{"formula": "NaCu2VS4", "sg": "P-42m", "xc": "SCAN", "average volume per atom [Å3/atom]": 24.2}
{"formula": "ordered CrBr3.5Cl0.5", "sg": "Cm", "case": "lattice parameters set to Mo2Br7Cl values", "xc": "DFT (PBEsol)", "remark": "doubtful: the gap is so narrow that the bands may be crossed or inverted", "calculated Eg [eV]": 0.10}
{"formula": "K2ZrTaN6", "sg": "Fm-3m", "xc": "RPA@r2SCAN", "ΔEf [eV/atom]": 0.24}
{"formula": "Cr2Ti3Hf2N7", "sg": "R3m", "xc": "r2SCAN+rVV10", "ΔEf [eV/atom]": -1.65}
{"formula": "Sc2Pd4ZnIn", "sg": "C2/m", "case": "atomic ordering with C2/m symmetry", "xc": "DFT (PBEsol)", "ΔEf [eV/atom]": -0.81}
{"formula": "Al2In4N3As3", "sg": "Amm2", "xc": "PET-OMAD-S (machine-learned potential)", "remark": "doubtful: it includes the strain energy of another functional's geometry", "ΔEf [eV/atom]": 0.10}
{"formula": "Cu2AlGaO4", "sg": "P-6m2", "xc": "hybrid DFT (HSE06)", "calculated lowest direct band-gap energy E_dir [eV]": 3.904}
{"formula": "γ-InSe", "sg": "R3m", "case": "-2% uniaxial deformation along [1-100]", "xc": "HSE06+D3", "calculated Eg [eV]": 1.35, "lab value": "unstrained InSe (γ, R3m): band gap 1.29 eV"}
{"formula": "C6N6S3", "sg": "P21", "case": "under 2 GPa", "xc": "PET-OMat-S+D3(BJ) (machine-learned potential)", "remark": "doubtful: it relaxed to a cell whose proportions differ from the given one's by over 8%", "average volume per atom [Å3/atom]": 13.9, "lab value": "C6N6S3 (Pbca) at ambient pressure: volume 18.88 Å³/atom (diffraction)"}
{"formula": "Ti4CuNi", "sg": "P4/mmm", "case": "under 8 GPa", "xc": "DFT (r2SCAN)", "average volume per atom [Å3/atom]": 14.1}
{"formula": "AgCd5", "sg": "I4/mcm", "xc": "PET-MAD-S 1.6 (machine-learned potential)", "remark": "doubtful: the cell is unstable against strain in DFT", "elastic stiffness constant C44 [GPa]": 13.45, "Poisson's ratio (Voigt–Reuss–Hill average)": 0.420}
{"formula": "Sr3In4O9", "sg": "R32", "xc": "DFT (PBEsol)", "me* [mₑ]": 0.29}
{"formula": "Ir8Ge", "sg": "I4/mmm", "case": "+3% (110) biaxial strain", "xc": "vdW-DF-cx", "density of states within about 0.2 eV of the Fermi energy [states/eV per atom]": 1.135}
{"formula": "Nb7W6O30", "sg": "P3", "xc": "DFT (r2SCAN)", "density of states within about 0.4 eV of the Fermi energy [states/eV per atom]": 0.361}
{"formula": "YGa2", "sg": "P6/mmm", "xc": "hybrid DFT (HSE06)", "density of states within about 0.2 eV of the Fermi energy [states/eV per atom]": 0.325, "mean carrier speed at the Fermi energy [10⁵ m/s]": 7.626}
{"formula": "rock-salt HgSe", "sg": "Fm-3m", "xc": "SevenNet-l3i5 (machine-learned potential)", "average volume per atom [Å3/atom]": 24.6, "lab value": "HgSe (F-43m): volume 28.07 Å³/atom (diffraction)"}